DFT results

| Formula | Symmetry | System | Method | Remark | Result | experiment |
|---|---|---|---|---|---|---|
| Al6SbP2As3 | P31m | - | GW (G0W0@PBE) | - | calculated energy band gap 2.28 eV | - |
| α-SnO | P4/nmm | two-dimensional crystal, 2L | DFT (LDA) | - | ionization energy 4.79 eV | SnO (P4/nmm): ionisation energy 4.65 eV (film, p-type, measured in air, photoelectron spectroscopy in air) |
| trigonal GeSb₂Te₄ | - | - | DFT-r2SCAN | doubtful | density of electronic states g(E) within roughly 0.2 eV on either side of the Fermi level 0.297 states/eV per atom | - |
| Ir2Se3 | Pbcn | (010) surface, 12.6 Å film | DFT (LDA) | doubtful: it includes the strain energy of another functional's geometry | surface energy 1.39 J m⁻² | - |
| CoNiSi₄ | R-3m | substitutional Pt impurity at the Co site, 1/4 substitution | DFT-r2SCAN | - | density of electronic states g(E) within roughly 0.4 eV on either side of the Fermi level 0.163 states/eV per atom | - |
| InAlN₂ | P3m1 | - | DFT-PBEsol | - | unit cell dimension a 3.307 angstrom; c 5.449 angstrom; crystal density 5.463 g/cm3; average distance from each atom to its closest neighbor 1.953 angstrom; separation of the closest pair of atoms 1.866 angstrom | - |
| Al3P2As | Imm2 | (100) surface, 3.9 Å film | DFT-HSE06 | - | calculated energy band gap 2.98 eV | - |
| LiAlS₂ | R3m | (11-20) facet, 5.7 Å thick layer | DFT-PBE | - | surface energy 0.38 J m⁻² | - |
| SnSi3 | C2/m | Bi substituting for Sn, 1 in 8 | DFT-r2SCAN | - | density of electronic states g(E) within roughly 0.4 eV on either side of the Fermi level 0.197 states/eV per atom | - |
| TiCl4 | P2/c | - | SevenNet-0+D3(BJ) (machine-learned potential) | - | volume 24.3 A^3/atom | TiCl4 (P21/c): volume 29.62 Å³/atom (150 K, diffraction) |
| TiTaNbC₃ | I4mm | - | DFT-PBEsol | - | density of electronic states g(E) within roughly 0.2 eV on either side of the Fermi level 0.332 states/eV per atom | - |
| tetragonal CrB | I4₁/amd | - | DFT-PBEsol | - | formation energy from the elements -0.59 eV per atom | CrB (orthorhombic, Cmcm): formation enthalpy -75.4 kJ/mol |
| ZrPtSi2 | Pmn21 | (100) surface, 6.1 Å film | DFT-PBEsol | - | average distance from each atom to its closest neighbor 2.533 angstrom; z_max − z_min of the slab's atomic positions 4.316 angstrom; separation of the closest pair of atoms 2.438 angstrom | - |
| FePt2Ni | P4/mmm | - | DFT (LDA) | - | net spin moment 1.03 μB per atom | - |
| CoNiCuAl₃ | C2 | substitutional Ge impurity at the Ni site, 1/4 substitution | DFT-r2SCAN | - | density of electronic states g(E) within roughly 0.4 eV on either side of the Fermi level 0.361 states/eV per atom | - |
| WMoSe₂Te₂ | P3m1 | - | HSE06@PBE | - | calculated maximum gap around the Fermi energy 0.775 eV; calculated ε(lowest unoccupied) − ε(highest occupied) 0.775 eV | - |